| formula | space group | case | measured | theory | remark | result |
|---|---|---|---|---|---|---|
| tetragonal InAlNi2Ca | I-4m2 | - | - | MACE-MPA-0 (machine-learned potential) | without LO-TO splitting | highest zone-center phonon 223 cm-1 |
| orthorhombic TaHf3SiGe | Ama2 | - | - | HSE06 hybrid DFT | - | density of states within about 0.4 eV of the Fermi level 0.328 states/eV per atom |
| monoclinic NiSi2P3 | Cc | - | - | MACE-MPA-0 (machine-learned potential) | - | volume 17.2 Å³/atom |
| C16H24Cl2N2O4 | P-1 | -2% biaxial strain in the (001) plane | unstrained C16H24Cl2N2O4 (P-1): volume = 8.71 Å³/atom (100 K, diffraction) | r²SCAN+D3(BJ)-ATM | - | volume 8.4 Å³/atom |
| orthorhombic CdAg2SiSeTe3 | Aem2 | Cm configuration, 42% heteroatomic pairs | - | rSCAN | doubtful: it includes the strain energy of another functional's geometry | energy relative to the Cm order with 50% unlike pairs 1.001 meV/atom |
| orthorhombic TiSiGe | Fdd2 | - | - | DFT-LDA | - | volume 14.3 Å³/atom |
| V3NbFe2 | P4/mmm | - | - | DFT-LDA | - | formation energy -0.08 eV/atom |
| rhombohedral CBrAs | R3m | - | - | r²SCAN+D3(BJ) | - | volume 29.8 Å³/atom |